Simulation summary

When unstrained SrKCO3F (P-6m2) is measured, the volume is 16.07 Å³/atom (293 K, diffraction). Within SevenNet-0 (machine-learned potential), hexagonal SrKCO₃F (space group P6̄m2, #187) (under biaxial strain of -1% in the (0001) plane) is found to have a volume per atom of 16.4 A^3/atom.